Nb17SmO44 (#82) | r2SCAN | high-frequency dielectric constant ε∞ 5.20 | lowest optical phonon frequency -60 cm-1 | highest phonon frequency at Γ with the non-analytical term correction 1001 cm-1 | largest principal Born effective charge of Nb 8.92 e | maximum principal refractive index n_max 2.28
Ba2AsCl (#141) | G₀W₀@r²SCAN (with r²SCAN's spin-orbit coupling added) | calculated smallest direct gap from G0W0 with spin-orbit coupling 1.53 eV | calculated direct QP gap minus fundamental QP gap (G_0W_0, SOC included) 0.04 eV
SrRbSb (#216), temperature: 300 | Boltzmann equation in PET-MAD, on a structure that the potential relaxed and DFT didn't | off-diagonal share of the lattice thermal conductivity at 300 K in an MLIP-based BTE calculation 5 % | four-phonon scattering fraction for heat-carrying phonons at 300 K (BTE, MLIP) 16 % | MFP below which phonons contribute 50% of κ_lat at 300 K (ML potential, BTE) 22.0 nm
TeO3 (#167) | r2SCAN | average volume per atom 11.5 Å³ per atom; vs experimental value: volume = 11.27 Å³/atom (diffraction)
AcSbTe (#129) | rev-vdW-DF2 | formation energy ΔEcp relative to the most competing phases 6 meV atom⁻¹ | total density of states (TDOS) at EF 0.22 per eV per atom
SnCu2Br6 (#148) | optB86b-vdW | calculated minimum direct band gap 0.07 eV
BiNaTe2 (#166) | r²SCAN+rVV10 | static dielectric constant 42.0
SnS (#11) | vdW-DF-cx | average volume per atom 23.5 Å³ per atom; vs experimental value: SnS (Pnma): volume = 24.19 Å³/atom (diffraction)
BiIn3Tl2Ba5 (#187) | r2SCAN | mass per unit volume 6.80 g/cm^3 | atomisation energy per atom 2.85 eV atom⁻¹ | total density of states (TDOS) at EF 0.245 per eV per atom
Al3Ca2O6 (#217) | r²SCAN with independent particles and HSE06's gap, at long wavelengths | independent-particle birefringence Δn in the long-wavelength limit 0.000 | independent-particle refractive index in the long-wavelength limit 1.94
PbO (R-3) | PBE | formation enthalpy -1.03 eV atom⁻¹; vs experimental value: PbO (phase not stated): formation enthalpy = -217.86 kJ/mol (298 K)
Mo2PdAl2B2 (Cmmm) | PBEsol, Reuss's bound at 300 K | bulk modulus in the Reuss approximation at 300 K calculated with the PBEsol functional 211.7 GPa
In2La (#74) | linear response in PBEsol | total EPC strength 0.43
PdMgY (#189) | r2SCAN | average volume per atom 21.7 Å³ per atom
K2TeOF4 (C2/c) | r2SCAN | calculated minimum direct band gap 5.73 eV
MoTaNaO6 (#8) | r2SCAN | high-frequency dielectric constant ε∞ 3.78
AuNa2Sb (#63) | HSE06 | magnetic moment per atom 0.00 μ_B/atom
ScSe (P63/mmc) | r²SCAN+rVV10 | magnetic moment per atom 0.00 μ_B/atom
Sr3Li4Sb4 (#71) | linear response in PBEsol | total EPC strength 0.19
CaPbO3 (Pnma) | r2SCAN (remark: without LO-TO splitting) | highest Γ-point phonon frequency 601 cm-1
Sr2ZnN2 (I4/mmm) | r²SCAN+rVV10 | bulk modulus B0 75 GPa
CdBa2Se3 (#62) | r²SCAN+rVV10 | mass per unit volume 5.55 g/cm^3 | formation energy ΔEcp relative to the most competing phases -30 meV atom⁻¹ | atomisation energy per atom 4.17 eV atom⁻¹
L21 SnNi2Sc | r²SCAN, for the best-conducting or the mean polarisation | ħω_p of the lowest plasmon (most conductive polarisation or polarisation average) 14.53 eV
ordered Rb0.5K0.5IBr2 (#2) | r²SCAN+rVV10 | magnetic moment per atom 0.00 μ_B/atom
InCu4Li (#216) | phonons alone in r²SCAN, at 300 K | electronic mean free path ℓ at T = 300 K calculated with r²SCAN 10.8 nm
GaIr3YSi (#12) | PBEsol | magnetic moment per atom 0.00 μ_B/atom
MnAgIO6 (#149) | r²SCAN+U | smallest energy separation to the next band among states near the valence band maximum 0.36 eV | hole effective mass in the lightest direction 0.92 m0 | largest principal effective mass of holes 1.92 m0 | energy separation to the next band at the valence band maximum 0.68 eV
LuRbCs2F6 (#225) | HSE06 | calculated minimum direct band gap 8.13 eV
ZrIn2Cl6 (#225) | HSE06 | calculated E_gap 3.72 eV
AlTlO2 (#167) | r2SCAN | largest principal effective mass of holes 1.51 m0 | energy separation to the next band at the valence band maximum 0.72 eV | minimum energy separation to the next conduction band for states near the CBM 0.00 eV | smallest energy separation to the next band among states near the valence band maximum 0.59 eV
CsScO2 (R-3m) | HSE06 | calculated E_gap 3.61 eV
AgCs2SbCl6 double perovskite | r²SCAN+rVV10 | average volume per atom 29.9 Å³ per atom; vs experimental value: volume = 30.32 Å³/atom (213 K, diffraction)